Computed values

Crystal & Space group & Functional & Volume [Å³ per atom] & measured \\
\hline
triclinic nitrogen dioxide & P1̄ & sX-LDA & 11.3 & NO2 (P21/c): volume 13.54 Å³/atom (228 K, diffraction) \\
triclinic LaLu₅WO₁₂ (lanthanum lutetium tungsten oxide) & P1 & PET-OMAD-S (machine-learned potential) & 13.5 & - \\
monoclinic Zr₃Ti₆C₂N & C2/m & PET-MAD-S 1.6 (machine-learned potential) & 15.5 & - \\
trigonal SnGe₂O₆ & P3̄1m & WC & 10.3 & - \\